{"formula": "In2Al3GaAs4P2", "sg": "No. 8", "xc": "GW (G0W0 from r2SCAN)", "theoretical smallest direct gap [eV]": 1.555}
{"formula": "Cu2Al2SeSTe2", "sg": "No. 5", "case": "[010] axis strained uniaxially by -1.5%", "xc": "r2SCAN", "theoretical smallest direct gap [eV]": 1.196}
{"formula": "Li4SrSb2", "sg": "No. 166", "xc": "LDA", "theoretical smallest direct gap [eV]": 1.489}
{"formula": "CsScS2", "sg": "No. 194", "case": "[1-100] axis strained uniaxially by -3%", "xc": "HSE06", "theoretical smallest direct gap [eV]": 3.406, "ΔE vs. the undeformed cell [meV/atom]": 5.764, "σ (uniaxial, tension positive) [GPa]": -2.384}
{"formula": "chalcopyrite silver aluminum ditelluride", "case": "(110) biaxial strain, ε = -1.6%", "xc": "HSE06", "theoretical smallest direct gap [eV]": 2.118, "experiment": "unstrained AgAlTe2 (I-42d): band gap = 2.27 eV (300 K, room-temperature measurement quoted from Tell et al.)"}
{"formula": "ordered In0.25Al0.75N", "sg": "No. 156", "case": "pressure: 8 GPa", "xc": "GW (G0W0 from r2SCAN)", "theoretical smallest direct gap [eV]": 2.976}
{"formula": "cesium hexafluoroaurate(V)", "sg": "No. 148", "case": "(10-10) biaxial strain, ε = -3%", "xc": "vdW-DF-C09", "theoretical smallest direct gap [eV]": 1.859}
{"formula": "Cs6OTe2", "sg": "No. 164", "xc": "r2SCAN+D3(BJ)", "theoretical smallest direct gap [eV]": 2.272}
{"formula": "Sr2Sb2O5", "sg": "No. 12", "xc": "HSE06", "theoretical smallest direct gap [eV]": 2.648}
{"formula": "InGaAl6N8", "sg": "No. 156", "xc": "evGW0@r2SCAN", "theoretical smallest direct gap [eV]": 2.584}
{"formula": "ordered Mg0.5Cd0.5Se", "sg": "No. 160", "xc": "HSE06", "theoretical smallest direct gap [eV]": 2.284}
{"formula": "C5N4", "sg": "No. 161", "xc": "rVV10", "theoretical smallest direct gap [eV]": 5.639}
{"formula": "zinc-blende carborundum", "case": "(110) biaxial strain, ε = +1%", "xc": "HSE06", "theoretical smallest direct gap [eV]": 5.569, "experiment": "unstrained SiC (cubic, F-43m): smallest direct gap = 6.0 eV (300 K)"}
{"formula": "strontium pyroantimonate weberite", "case": "(001) biaxial strain, ε = -1.6%", "xc": "r2SCAN", "theoretical smallest direct gap [eV]": 2.845}
{"formula": "Al3NP2", "sg": "No. 186", "case": "pressure: 7.5 GPa", "xc": "HSEsol", "theoretical smallest direct gap [eV]": 0.907}
{"formula": "chalcopyrite magnesium silicon diphosphide", "case": "[110] axis strained uniaxially by +1%", "xc": "HSE06", "theoretical smallest direct gap [eV]": 1.947, "experiment": "unstrained MgSiP2 (chalcopyrite, I-42d): band gap = 2.34 eV (UV-vis-NIR transmittance)"}
{"formula": "Ag3SO4F", "sg": "No. 215", "case": "[110] axis strained uniaxially by -3%", "xc": "DD-RSH-CAM", "theoretical smallest direct gap [eV]": 5.968}
{"formula": "ordered Al0.5Ga0.5N", "sg": "No. 160", "case": "+1.6% biaxial strain parallel to (0001), zero out-of-plane strain", "xc": "vdW-DF-C09", "theoretical smallest direct gap [eV]": 2.366}
{"formula": "ordered Sr0.75Ba0.25O", "sg": "No. 221", "xc": "HSE06", "theoretical smallest direct gap [eV]": 3.915}
{"formula": "Na2ScGaS4", "sg": "No. 82", "xc": "HISS", "theoretical smallest direct gap [eV]": 4.499}
{"formula": "germanium(IV) selenide", "sg": "No. 122", "case": "(110) biaxial strain, ε = -3%", "xc": "MN15", "theoretical smallest direct gap [eV]": 4.173, "experiment": "unstrained GeSe2 (P21/c): band gap = 2.5 eV (crystalline)"}
{"formula": "ordered In0.6Al0.4As", "sg": "No. 160", "xc": "r2SCAN50", "theoretical smallest direct gap [eV]": 3.407}
{"formula": "AlBNP", "sg": "Pmc21", "case": "+2% biaxial strain in the (001) plane", "xc": "r2SCAN+rVV10", "theoretical smallest direct gap [eV]": 1.111}
{"formula": "cadmium diarsenide", "sg": "No. 98", "case": "(110) biaxial strain, ε = -1.5%", "xc": "HSE06", "theoretical smallest direct gap [eV]": 1.563, "ΔE vs. the undeformed cell [meV/atom]": 3.852, "⟨σ∥⟩ (tension positive) [GPa]": -1.658}